DFT results

Hf₂TiWSi₈ (C222), under +1.12% shear between [001] and [100] | GGA-PBE | density of states N(E) averaged over approximately E_F ± 0.4 eV: 0.305 states/eV per atom | strain energy: 0.641 meV atom⁻¹ | shearing stress: 1.245 GPa
SrZrPd₄Al₄ (P4mm) | r2SCAN+rVV10 | density of states N(E) averaged over approximately E_F ± 0.2 eV: 0.580 states/eV per atom
wurtzite cadmium(II) selenide (P6₃mc), at 6 GPa | DFT-LDA | calculated electronic band gap: 0.58 eV [measured: CdSe (hexagonal, P63mc) at ambient pressure: band gap 1.75 eV]
ZrSi₂O₆ (C222) | DFT-LDA | ΔH_f: -3.23 eV per atom
zirconium(IV) oxide (ZrO₂) (P4₂/nmc) | GW (G₀W₀@PBE) | calculated electronic band gap: 5.49 eV [measured: band gap 5.8 eV (tetragonal)]
CsCl-type iron rhodium, biaxially strained by -4.5% in the (001) plane | PET-OMat-S (machine-learned potential) (remark: without LO-TO splitting) | top zone-centre optical mode: 220 cm^-1
Zn2Sc2S5 (P-3m1) | r²SCAN | calculated minimum direct band gap: 2.131 eV
NaFeSnO₄ (Pmc2₁) | PBE+U | maximum site-projected spin moment: 4.300 Bohr magnetons
β-Zr₂N₂S | HSE03 | calculated electronic band gap: 1.24 eV [measured: Zr2N2S (P63/mmc): optical gap 2.9 eV (film, nanostructure, 99 nm, ellipsometry)]
CaPdF₆ (R3̄), biaxially strained by -3% in the (0001) plane | HSE06@PBE | calculated minimum direct band gap: 4.514 eV
zinc-blende gallium(III) antimonide, biaxially strained by -1% in the (001) plane | GGA-PBEsol | ρ_calc: 5.634 g/cm³ | average nearest-neighbour interatomic distance: 2.637 Å | shortest Sb nearest-neighbour distance: 2.637 Å | distance from Sb to its farthest first-shell neighbor: 2.637 Å | perpendicular strain ε_⊥ along the (001) normal: 0.916 % [measured: unstrained GaSb (zincblende, F-43m): density 5.62 g/cm³]
Ge₃Sn₃N₈ (P6̄), biaxially strained by -1.2% in the (0001) plane | PET-MAD-S 1.6 (machine-learned potential) | strain energy: 3.098 meV atom⁻¹ | average in-plane stress (tensile positive): -2.871 GPa
scandium(III) nitride (ScN) (F4̄3m), in the InN lattice | GGA-PBEsol | bulk modulus: 96 GPa [measured: ScN (Fm-3m): bulk modulus 221 GPa (powder, synchrotron XRD in a diamond anvil cell to 53.9 GPa)]
In₂Cu (I4/mmm) | GGA-PBEsol | density of states N(E) averaged over approximately E_F ± 0.2 eV: 0.391 states/eV per atom
hafnium zirconate (HfZrO₄) (Pc), biaxially strained by -0.5% in the (001) plane | r²SCAN | distance from O to its farthest first-shell neighbor: 2.263 Å | perpendicular strain ε_⊥ along the (001) normal: 0.315 %
beryllium difluoride (BeF₂) (P6₂22) | GGA-PBE | direction-averaged optical dielectric constant: 1.750 | n_avg (long-wavelength limit, mean over directions): 1.323 | double refraction (n_e − n_o): 0.002 [measured: BeF2 (amorphous): refractive index 1.275 (at 589 nm)]
Sr₂LaTaO₆ (Pmm2), at 2 GPa | mBJ (remark: doubtful) | m_h* (harmonic average over directions): 3.784 m_e
Cd₄S₂SeTe (R3m), biaxially strained by +2% in the (0001) plane | GGA-PBEsol | perpendicular strain ε_⊥ along the (0001) normal: -1.734 %
carbon (C) (Fd3̄m), biaxially strained by -0.75% in the (111) plane | HSE | calculated electronic band gap: 5.38 eV [measured: unstrained C (diamond, Fd-3m): band gap 5.4 eV (0 K)]
RuNi₃Si₄ (Pm) | WC | calculated electronic band gap: 0.00 eV
Bi₂CoAlO₆ (Pmm2) | rev-vdW-DF2 (remark: not the ground state) | volume: 12.7 Å³ per atom
zircon-type YAsO4 (I41/amd), -0.8% uniaxial strain along [100] | GGA-PBE | lattice constant c: 6.375 Å | ρ_calc: 4.678 g/cm³ | average nearest-neighbour interatomic distance: 1.816 Å | shortest Y nearest-neighbour distance: 2.303 Å | distance from Y to its farthest first-shell neighbor: 2.435 Å | mean transverse strain ε_trans: 0.139 % [measured: unstrained YAsO4 (chernovite, I41/amd): density 4.866 g/cm³ (single crystal, calculated from X-ray cell); unstrained YAsO4 (zircon, I41/amd): a = 7.044, c = 6.248 Å]
MnFePtNi5 (P4/mmm), -2% biaxial strain in the (100) plane | PET-OMat-S (machine-learned potential) | strain energy: 5.781 meV atom⁻¹ | average in-plane stress (tensile positive): -4.676 GPa
Fe₄Co₃Pd (Im3̄m) | SevenNet-l3i5 (machine-learned potential) | lowest q = 0 optical phonon frequency ν_opt (minus sign if imaginary): -73.06 cm^-1
CdZn₄Te₅ (I4̄m2), under uniaxial strain of +1% in the [001] direction | PET-OMAD-S (machine-learned potential) | volume: 29.3 Å³ per atom
SrPbTi₂O₆ (Pmm2), biaxially strained by +1.6% in the (100) plane | r²SCAN | calculated minimum direct band gap: 2.570 eV
cubic perovskite potassium germanium triiodide | r²SCAN | volume: 40.8 Å³ per atom
In2AlSb3 (I-4m2), on the lattice of Ga2AlSb3 | HSE06@PBE | calculated electronic band gap: 1.47 eV
1T-NiTe2 (P-3m1), +1% biaxial strain in the (0001) plane | DFT-LDA | lowest q = 0 optical phonon frequency ν_opt (minus sign if imaginary): 83.69 cm^-1
Nb₂WTiO₈ (Pm) | DFT-LDA (remark: doubtful: it includes the strain energy of another functional's geometry) | ΔH_f: -2.84 eV per atom
TaNbRu₂ (P4/mmm) | MACE-MPA-0 (machine-learned potential) | ΔH_f: -0.28 eV per atom
SrTi₂ZrO₆ (P4/mmm), at 16 GPa | GGA-PBE | density of states N(E) averaged over approximately E_F ± 0.2 eV: 0.465 states/eV per atom | maximum site-projected spin moment: 0.000 Bohr magnetons